Computed values

PET-MAD-S 1.6 (machine-learned potential) run on Ti5CN4 (R-3m, No. 166) finished: mean atomic volume = 9.7 Å³/atom
BLYP run on AgCoO2 (P63mc, No. 186) finished: mean atomic volume = 11.5 Å³/atom
MEAM (force field) run on MnFeNi2 (I-4m2) (remark: not the ground state) finished: mean atomic volume = 11.6 Å³/atom
PBEsol run on hexagonal Ni2Si finished: mean atomic volume = 10.6 Å³/atom [experiment: volume = 10.51 Å³/atom (diffraction)]
PBE run on SrY2Si2 (P4mm), +1% uniaxial strain along [001] finished: mean atomic volume = 36.9 Å³/atom
PBE run on Ba2AlNbO6 (P4/mmm, No. 123) finished: mean atomic volume = 13.2 Å³/atom
GFN1-xTB (tight binding) run on ordered Sn0.4Ge0.3Si0.3 (Imm2, No. 44) finished: mean atomic volume = 26.8 Å³/atom
PET-OMat-S (machine-learned potential) run on SnGeSe2 (R-3m), +3% biaxial strain in the (11-20) plane finished: mean atomic volume = 26.2 Å³/atom
PBEsol run on SnZn3O4 (P3m1, No. 156) finished: mean atomic volume = 13.2 Å³/atom
PBEsol run on Ba3Sn2 (P43212) finished: mean atomic volume = 38.0 Å³/atom
SevenNet-l3i5 (machine-learned potential) run on Pb8S2Se3Te3 (Pmm2, No. 25), ε_[001] = -1%, uniaxial finished: mean atomic volume = 31.6 Å³/atom
SevenNet-0 (machine-learned potential) run on HfZrSn2O8 (I-4, No. 82) finished: mean atomic volume = 11.8 Å³/atom
PET-OMat-S+D3(BJ) (machine-learned potential) run on ordered ZrBr2.5Cl1.5 (P1, No. 1), ε_biax = +2.4% in the (010) plane finished: mean atomic volume = 32.1 Å³/atom
LDA run on ordered Sn0.6Ge0.4 (P4/mbm, No. 127), ε_[110] = -0.5%, uniaxial finished: mean atomic volume = 22.9 Å³/atom
PBE run on ordered Sc0.6In0.4N (R-3m, No. 166), ε_biax = +0.75% in the (0001) plane finished: mean atomic volume = 12.2 Å³/atom
PBE+U run on Cd3CoMn8O16 (C222) finished: mean atomic volume = 12.2 Å³/atom
Stillinger-Weber (force field) run on Cd5ZnS5Se (P2, No. 3) finished: mean atomic volume = 24.4 Å³/atom
rev-vdW-DF2 run on δ′-LiAl3 (Pm-3m) finished: mean atomic volume = 16.3 Å³/atom
PBEsol run on InAs (P63/mmc, No. 194) finished: mean atomic volume = 22.9 Å³/atom [experiment: InAs (F-43m): volume = 27.79 Å³/atom (diffraction)]
RPBE run on SiGa (F-43m, No. 216) finished: mean atomic volume = 23.8 Å³/atom
PBE+D3(BJ) run on TaMoAs2Cl2 (P-6m2, No. 187) finished: mean atomic volume = 18.5 Å³/atom
vdW-DF run on tausonite (SrTiO3) finished: mean atomic volume = 12.6 Å³/atom [experiment: volume = 11.91 Å³/atom (diffraction)]
PET-MAD-S 1.6 (machine-learned potential) run on GaAl2BN4 (Pm, No. 6) finished: mean atomic volume = 9.4 Å³/atom
rVV10 run on AlBN2 (Amm2, No. 38), under 1 GPa pressure finished: mean atomic volume = 11.1 Å³/atom
PBEsol run on Ba2ZrSnO6 (P4/mmm, No. 123) finished: mean atomic volume = 14.4 Å³/atom
PET-OMat-S (machine-learned potential) run on FeCoPtNi (Pmm2), +0.8% uniaxial strain along [010] finished: mean atomic volume = 12.4 Å³/atom
CHGNet 0.3.0 (machine-learned potential) run on Pb2ZrSnO6 (P4/mmm, No. 123) finished: mean atomic volume = 14.5 Å³/atom
PBEsol run on FeAgSi2 (Pmn21), at 6 GPa finished: mean atomic volume = 13.3 Å³/atom
optB88-vdW run on CdZnSSe (R3m, No. 160) finished: mean atomic volume = 24.9 Å³/atom
MACE-MPA-0 (machine-learned potential) run on Cu12Sn2SiGe (Fmm2, No. 42), ε_biax = -3% in the (010) plane finished: mean atomic volume = 13.3 Å³/atom
PBEsol run on ordered Sc0.75Ga0.25N (C2/m, No. 12) finished: mean atomic volume = 10.8 Å³/atom
rVV10 run on SnReTe4 (P-6m2, No. 187), under 3 GPa pressure finished: mean atomic volume = 27.7 Å³/atom